First-principles data

| crystal | symmetry | theory | cell length a [Å] | measured |
|---|---|---|---|---|
| K4Si23 | Pm-3n | revPBE | 10.403 | a = 10.3 Å (diffraction) |